Computed values

* Sr4Cu2Al3 [C2/m]: r2SCAN absorption cross section per particle volume (C_abs/V) for a small sphere immersed in water, 400 to 700 nm 31 μm²/μm³, absorption cross section per particle volume (C_abs/V) for a small sphere immersed in water, 700 to 1350 nm 6.2 μm²/μm³
* Cu2HfSe2S [C2/m]: r2SCAN C44 17.6 GPa, C55 30.9 GPa, C66 21.9 GPa, C15 16.0 GPa, C25 10.4 GPa, C35 11.8 GPa
* U3MnSb5 [P63/mcm]: r2SCAN minimum Mn–Sb interatomic distance 2.87 Å, Sb–Sb nearest-neighbor distance 3.08 Å, minimum U–Sb interatomic distance 3.17 Å
* BeInPO4 [Pna21]: r2SCAN shifted to the HSE06 gap direct absorption onset at α = 1 μm⁻¹ 3.69 eV, theoretical absorption onset energy minus bandgap 0.49 eV, direct absorption onset at α = 10 μm⁻¹ 3.78 eV, linear absorption coefficient (direct transitions, 589 nm) 0.00 per μm, ideal solar cell efficiency η (thickness L = 0.5 μm, direct absorption) 0.5 %
* Rb2MgNpS4 [P2/m]: HSE06 theoretical band gap E_g 2.7 eV
* Hg3CdF8 [Pm-3m]: r2SCAN shifted to the HSE06 gap with spin–orbit coupling direct absorption onset at α = 10 μm⁻¹ 4.88 eV, linear absorption coefficient (direct transitions, 589 nm) 0.00 per μm, ideal solar cell efficiency η (thickness L = 0.5 μm, direct absorption) 0.9 %
* Cr3IrB3 [Cmcm]: r2SCAN density of electronic states at ε_F 0.35 per eV per atom
* TlCoScF6 [C2/m]: HSE06 theoretical band gap E_g 3.8 eV
* FeHP2O7 [P21/c]: HSE06 largest magnitude of the magnetisation integrated over one Fe-centred atomic sphere 4.07 μ_B
* Hf3Ti2Bi4 [C2/m]: r2SCAN principal EFG component V_zz at the Ti site 1.64 ×10²¹ V/m², asymmetry parameter η of the Ti EFG tensor 0.75, Ti quadrupolar coupling constant C_Q (absolute value) 9.81 MHz, highest nuclear quadrupole resonance frequency of titanium 1.98 MHz
* AuAs3Te4 [I4/mmm]: r2SCAN+rVV10 Re ε_r at 633 nm wavelength -37, ε_2 at 633 nm 17
* Yb3SbIBr2 [P4/mmm]: r2SCAN+rVV10 CIELAB lightness L* 54, a* (CIELAB colour) -2, CIELAB b* 3, C* value in CIELAB color space 4
* CsMg3ZnP3 [Pmm2]: r2SCAN energy offset between the first and second valence bands 0.00 eV
* ordered PdIn0.5Ga0.5 [P4/mmm]: r2SCAN resistivity–mean free path product along the worst axis 11.5 ×10⁻¹⁶ Ω m²
* Zn2Mo3O8 [P63mc]: r2SCAN+U shifted to the HSE06 gap direct absorption onset at α = 1 μm⁻¹ 2.92 eV, theoretical absorption onset energy minus bandgap 0.00 eV, direct absorption onset at α = 10 μm⁻¹ 3.05 eV, linear absorption coefficient (direct transitions, 589 nm) 0.00 per μm, ideal solar cell efficiency η (thickness L = 0.5 μm, direct absorption) 5.5 %
* Nb2Co3Ga [P63/mmc]: r2SCAN mean Bader charge on niobium atoms 0.85 e, mean Bader charge on cobalt atoms -0.42 e, mean Bader charge on gallium atoms -0.43 e
* YbO(OH) [Pnma]: r2SCAN shifted to the HSE06 gap static refractive index n(0) 1.71, optical dielectric constant 2.92, refractive index n (λ = 589 nm) 1.72, optical birefringence (λ → ∞) 0.043, birefringence at 589 nm 0.045, V-number 70
* Na3In3TeS8 [R-3m]: r2SCAN shifted to the HSE06 gap static refractive index n(0) 2.65, optical dielectric constant 7.00, refractive index n (λ = 589 nm) 3.01, optical birefringence (λ → ∞) 0.219, birefringence at 589 nm 0.398, direct absorption onset at α = 1 μm⁻¹ 2.35 eV
* Sc4PdCuGa2 [R-3m]: r2SCAN principal EFG component V_zz at the Pd site 0.10 ×10²¹ V/m², asymmetry parameter η of the Pd EFG tensor 0.00, Pd quadrupolar coupling constant C_Q (absolute value) 1.55 MHz, highest nuclear quadrupole resonance frequency of palladium 0.466 MHz, principal EFG component V_zz at the Cu site -0.20 ×10²¹ V/m², asymmetry parameter η of the Cu EFG tensor 0.00
* Ni3Pd13 [Amm2]: r2SCAN 3d-projected electron count per Ni site in the occupied bands 8.6, mean energy of the filled nickel 3d states measured from the Fermi level -2.37 eV, 4d-projected electron count per Pd site in the occupied bands 9.3, mean energy of the filled palladium 4d states measured from the Fermi level -2.69 eV
* La2Au3ZnAl4 [P-4m2]: r2SCAN spectral width of the hyperbolic regime 0.00 eV, average imaginary part of the interband relative permittivity (800–2500 nm) 29
* Sc8O3N5 [R-3m]: r2SCAN 3d-projected local density of states at the Fermi level per eV per scandium atom 0.41, 2p-projected local density of states at the Fermi level per eV per oxygen atom 0.049, 2p-projected local density of states at the Fermi level per eV per nitrogen atom 0.047
* RaAtF [P4/nmm]: r2SCAN+rVV10 principal EFG component V_zz at the Ra site 16.3 ×10²¹ V/m², asymmetry parameter η of the Ra EFG tensor 0.00, principal EFG component V_zz at the At site 2.35 ×10²¹ V/m², asymmetry parameter η of the At EFG tensor 0.00, principal EFG component V_zz at the F site -1.09 ×10²¹ V/m², asymmetry parameter η of the F EFG tensor 0.00
* RbBiS2 [R3m]: HSE06 theoretical band gap E_g 2.0 eV; vs lab value: RbBiS2 (R-3m): band gap = 1.36 eV (300 K, thermal gap)
* Mg2ZnN2 [C2/m]: r2SCAN modulus of rigidity 45.5 GPa, Young's modulus 119 GPa, ν 0.30, mass density 3.56 g/cc, K 93.6 GPa, universal elastic anisotropy index 1.3
* C15H13MnNO5 [P-1]: r2SCAN+rVV10 shifted to the HSE06 gap refractive index at 589 nm for light polarized at 10° to a 1.74, refractive index at 7° from [001] at a wavelength of 589 nm 1.87, principal refractive index at 589 nm approximately along b* 1.97
* La2CuAu3 [Pmm2]: r2SCAN formation energy per atom -0.7 eV/atom
* Bi3AlS6 [Cmc21]: r2SCAN+rVV10 electron DOS effective mass 0.75 m0, N_c at 300 K 1.6e+19 per cm³, energy separation to the next conduction band 0.00 eV, hole effective mass m_p* 1.5 m0, valence-band density-of-states effective mass 3.3 m0, effective density of states for holes at T = 300 K 1.5e+20 per cm³
* C13H9MnNO5 [Imma]: r2SCAN+rVV10 mean Bader basin volume V_Bader of N 9.6 Å³, mean Bader basin volume V_Bader of H 6.4 Å³, mean Bader basin volume V_Bader of Mn 9.5 Å³, mean Bader basin volume V_Bader of C 10.5 Å³, mean Bader basin volume V_Bader of O 15.1 Å³
* CsYbGaS3 [Cmcm]: r2SCAN+rVV10 current spin polarisation P 29 %
* Li2PbPuSe4 [P2/m]: r2SCAN minimum Li–Se interatomic distance 2.80 Å, minimum Pu–Se interatomic distance 2.80 Å, minimum Pb–Se interatomic distance 3.01 Å
* ScHf4Zr3N8 [R-3m]: r2SCAN principal EFG component V_zz at the Sc site -0.33 ×10²¹ V/m², asymmetry parameter η of the Sc EFG tensor 0.00, Sc quadrupolar coupling constant C_Q (absolute value) 1.77 MHz, highest nuclear quadrupole resonance frequency of scandium 0.379 MHz, principal EFG component V_zz at the Zr site 0.57 ×10²¹ V/m², asymmetry parameter η of the Zr EFG tensor 0.94